DFT results

MACE-MPA-0 (machine-learned potential) gives ScPtPdZn in I-4m2 an elastic constant C44 of 76.70 GPa, a Poisson's ratio (Hill average) of 0.339, a longitudinal speed of sound in a polycrystal of 4.454 km/s, a transverse speed of sound in a polycrystal of 2.198 km/s and an elastic Debye temperature of 290.8 K.

DFT-r2SCAN gives MoCo₂Al₃ in P4/mmm a volume of 12.5 Å³ per atom.

DFT-PBEsol gives Rh6FeIr in P-3m1 (2 + 2 superlattice) a net magnetic moment of 0.50 μB per atom.

PBEsol+DMFT gives CaPd2SiP in I4mm a computed band gap of 0.00 eV.

PET-OMAD-S (machine-learned potential) predicts that HfPdSi in Pnma has a formation energy of -1.02 eV per atom.

DFT-HSE06 predicts that Co2NiCuIn4 in Pmm2 has a density of states within about 0.4 eV of the Fermi level of 0.265 states/eV per atom, a spin polarisation near the Fermi level of -31.46 % and a largest spin moment on one atom of 1.860 μB.

AM05 gives ZrCrV₄C₂ in C2/m (superlattice with 2/2 periodicity) (remark: doubtful: it includes the strain energy of another functional's geometry) a formation energy of -0.27 eV per atom.

DFT-PBEsol predicts that Cr₂TiTe₂Se₂ in P2₁/m (superlattice with 2/2 periodicity) has a net magnetic moment of 0.94 μB per atom.

DFT-r2SCAN gives BaMgCoGa₂ in P4/mmm a density of states within about 0.4 eV of the Fermi level of 0.498 states/eV per atom, a shear modulus (Hill average) of 44.03 GPa, a Young's modulus (Hill average) of 107.0 GPa, an elastic constant C11 of 164.8 GPa, an elastic constant C12 of 16.34 GPa and an elastic constant C13 of 14.01 GPa.

LAK predicts that Zr₂Al₃ in Fdd2 has a density of states within about 0.4 eV of the Fermi level of 0.504 states/eV per atom.

DFT-r2SCAN gives MoNi3Cu4 in P-4m2 a lattice constant a of 3.676 Å, a lattice constant c of 6.889 Å, a density of 9.387 g/cm³, a mean distance to the nearest neighbour of 2.485 Å and a mean distance from Cu to its 12 nearest neighbours of 2.546 Å.

DFT-r2SCAN gives Al2Se3 in Imm2 a volume of 25.4 Å³ per atom. Experimentally, Al2Se3 (Cc) has a volume of 24.63 Å³/atom (diffraction).

DFT-PBEsol gives ordered PbSe₀.₅S₀.₅ in P4/mmm (superlattice with 1/1 periodicity) a shear modulus (Hill average) of 31.44 GPa, a Young's modulus (Hill average) of 79.59 GPa, a Poisson's ratio (Hill average) of 0.266, a longitudinal speed of sound in a polycrystal of 3.498 km/s, a transverse speed of sound in a polycrystal of 1.976 km/s and an elastic Debye temperature of 217.9 K.

DFT-PBEsol gives TaNbPd in P4/mbm (1 + 1 superlattice) a volume of 17.0 Å³ per atom.

DFT (LDA) gives MnNiS₂ in P-4m2 a density of states within about 0.4 eV of the Fermi level of 0.604 states/eV per atom.

DFT-r2SCAN predicts that ZrRu₂SiGe in Pmmn (superlattice with 2/2 periodicity) has a density of 8.142 g/cm³, a mean distance to the nearest neighbour of 2.487 Å, a lattice constant a of 4.107 Å, a lattice constant b of 9.476 Å, a lattice constant c of 8.261 Å and a mean distance from Si to its 5 nearest neighbours of 2.353 Å.

PBEsol+DMFT predicts that La₂Ni₂SnSiN₂ in P2₁/m (superlattice with 2/2 periodicity) has a largest lasting moment of a d shell in the paramagnet of 0.063 μB, a largest instantaneous moment of a d shell of 0.985 μB and a mass enhancement of the quasiparticles of 1.157.

PET-OMAD-S (machine-learned potential) gives Y₂ScGaC in P4/mmm an elastic constant C44 of 67.29 GPa, a Poisson's ratio (Hill average) of 0.167, a longitudinal speed of sound in a polycrystal of 6.081 km/s, a transverse speed of sound in a polycrystal of 3.845 km/s and an elastic Debye temperature of 459.4 K.

DFT-PBEsol gives In₂AlPBi₂ in I-4m2 a formation energy of 0.02 eV per atom.

DFT-r2SCAN gives a two-dimensional crystal of HfBiTe a density of states within about 0.2 eV of the Fermi level of 0.439 states/eV per atom.

DFT-PBEsol predicts that Li₄AgAuSb₂ in P-4m2 (superlattice with 1/1 periodicity) has a volume of 17.4 Å³ per atom.

DFT-r2SCAN predicts that Ni₃Au in C2/m (remark: doubtful: it includes the strain energy of another functional's geometry) has a formation energy of 0.13 eV per atom.

PET-OMat-S (machine-learned potential) predicts that HfCoB3 in Cmcm has a volume of 9.2 Å³ per atom.

DFT-HSE06 predicts that Sc₃CuPt in P2/m (superlattice with 1/1 periodicity) has a density of states within about 0.4 eV of the Fermi level of 0.540 states/eV per atom.

DFT-PBEsol predicts that BaSrAg₄Al₂ in C2/m (superlattice with 2/2 periodicity) has a formation energy of -0.21 eV per atom.

TASK gives hexagonal Gd2O3 in P-3m1 a largest spin moment on one atom of 6.746 μB.

AM05+SOC predicts that CeCuSi in P6₃/mmc has a net magnetic moment of 0.27 μB per atom. When CeCuSi (P63/mmc) is measured, the net moment is 0.4 μB/atom (roughly, extrapolated to zero field, at 4.2 K, by high-field magnetisation, on a powder).

DFT-PBEsol predicts that inverse Heusler Mn₂CoSi in F-43m has a formation energy of -0.42 eV per atom.

DFT-HSE06 predicts that ordered Cd₀.₅Hg₀.₅As₂ in F222 (remark: doubtful) has a computed band gap of 0.25 eV.

DFT-PBEsol predicts that Zr₂PdAuGa₂ in P-3m1 (superlattice with 2/2 periodicity) has an elastic Debye temperature of 319.0 K.

SCAN gives BaLaLuO₂ in P4/mmm (superlattice with 1/1 periodicity) a density of states within about 0.4 eV of the Fermi level of 0.667 states/eV per atom.

DFT (LDA) predicts that Mn₂VSi in F-43m has a net magnetic moment of 0.25 μB per atom.